Computed values

an isolated pair of neutral Ca and Cu atoms, lowest electronic state found, head-on collision, by centre-of-mass energy by scalar-relativistic r2SCAN (remark: not checked against measurements) => r_min at 1 eV 1.795 angstrom, r_min at 3 eV 1.653 angstrom, r_min at 10 eV 1.420 angstrom, r_min at 30 eV 1.188 angstrom, r_min at 100 eV 0.928 angstrom, r_min at 300 eV 0.706 angstrom
the aqueous reaction H3PO4 + In(OH)2(SbH2)(H2O) → P(O)(OH)2(OIn(OH)2(H2O)) + SbH3, undissociated molecules at 1 mol/L in pure water, no explicit solvent by ωB97M-V/C-PCM//B3LYP-D4 (remark: checked against only a few measurements) => Δ_rG(25 °C) 17.6 kJ/mol
InGaZnO4 (P2/m), Al on Ga's site next to N on O's site, Ga and Zn ordered in rows, charge +2, spin 1/2, on the O site with 2 Ga and 2 Zn at a mean 1.99 Å, about Cs symmetry, nucleus: In with 6 O at 2.13 to 2.23 Å, 3.02 Å from the atom with the most spin by HSE06 (remark: the isotropic part lacks core polarization) => indium-115 isotropic HFC constant -25.8 MHz, b(¹¹⁵In) (A∥ = a + 2b) -0.73 MHz
SiCl4(a) → SiCl3(a) + Cl(a) on the Si-terminated (112) face of the tetragonal polymorph of MoSi2 by harmonic transition-state theory on rev-vdW-DF2 (remark: this method missed its lab check on barriers) => lg(k_fwd/s⁻¹) at 200 °C 4.0, lg(k_fwd/s⁻¹) at 300 °C 5.5, lg(k_fwd/s⁻¹) at 400 °C 6.5, log10 of the reverse rate coefficient in s⁻¹ per surface site at 300 °C, for unit coverages of the reacting species -7.3, log10 of the reactive uptake coefficient per gas-surface collision at T = 300 °C -7.0
solid Al(C5H7O3)3 (C5H7O3 has SMILES COC(=O)C=C(C)[O-]), 2 formula units per primitive cell of the P-1 molecular crystal by PBE0-D4//rev-vdW-DF2 (remark: the same calculation in rev-vdW-DF2 missed its lab check on differences between like compounds; melting and decomposition are ignored; this method overstates metal-organics' vapor pressures, on average over tenfold; a very soft mode may overstate the entropy and pressure) => log10(p_vap/Pa) at 25 °C -1.1, log10(p_vap/Pa) at 75 °C 2.0, log10(p_vap/Pa) at 125 °C 4.3, log10(p_vap/Pa) at 175 °C 6.1, sublimation temperature T_sub at a vapour pressure of 1 mmHg 350 K
(100) face of MgO with no preadsorbed species, etch step *OH + *OH → *O + H2O(g) (H2O forming from OH and a neighbouring OH; once the site has reacted with 2 HCl), 1.41 nm² slab model by RPBE//r2SCAN+rVV10 (remark: not checked against measurements; includes a rearrangement after desorption) => desorption energy E_des of the volatile product -0.41 eV
otherwise clean Ge(001)-(2×1) surface, reaction SiH2* → Si* + H2(g) (elimination from an adsorbed fragment; the group's H leaves with one of its own H atoms) bridging the two atoms of one dimer (Ge and Ge), lateral cell area of 2.56 nm² by r2SCAN+rVV10 (remark: the saddle covers only part of the step) => transition-state interatomic distance of the H–H bond made in the reaction 0.93 angstrom, TS bond length of the shorter of the two Si–H bonds that are cleaved 1.67 angstrom, R(Si-H) in the transition-state geometry, longer of the two bonds broken 1.73 angstrom, lower bound on the imaginary frequency of the transition state 222 cm^-1
gaseous Ir(thd)(CO)2, name: dicarbonyl(2,2,6,6-tetramethyl-3,5-heptanedionato)iridium by ωB97M-V//ωB97X-D3(BJ) => iridium 5d content of the orbital vacated by vertical electron removal 77 %, iridium 6s content of the orbital vacated by vertical electron removal 19 %, root-mean-square (RMS) radius of the orbital from which the electron is removed in vertical ionization 1.3 angstrom
I adatom on Si-terminated C54-TiSi2(111) with 8.8 preadsorbed Si atoms per nm², lateral cell area: 1.36 nm² by rev-vdW-DF2 => shortest I–Si bond length between adsorbate and surface 2.49 angstrom
vacuum-separated Hf0.5Zr0.5O2 (010) slab containing 8 cation layers and constructed from the monoclinic structure (space group P21/c), alternately stacked hafnium and zirconium planes, uncoated by one-shot HSE06 on r2SCAN+rVV10 orbitals and geometries (remark: this method missed its lab check; the k-mesh can miss a band edge) => ionisation energy I from bulk E_v at the face with higher E_vac 8.90 eV, ionization energy from the bulk VBM at the surface with the lower vacuum level 8.87 eV
B2 IrLu by RPBE => unit cell dimension a 3.387 angstrom; vs experiment: a = 3.33 Å (diffraction)
surface reaction Ti(HCl)(NH)_ads → Ti(NH)_ads + HCl_ads at the N/Ti-terminated (100) surface of TiN by RPBE//rev-vdW-DF2 (remark: freeing the products takes more than this barrier; only an estimate, as no saddle converged; a reactant or product has no intact minimum; further bonds break past the saddle) => forward activation barrier from the adsorbed reactant 0.29 eV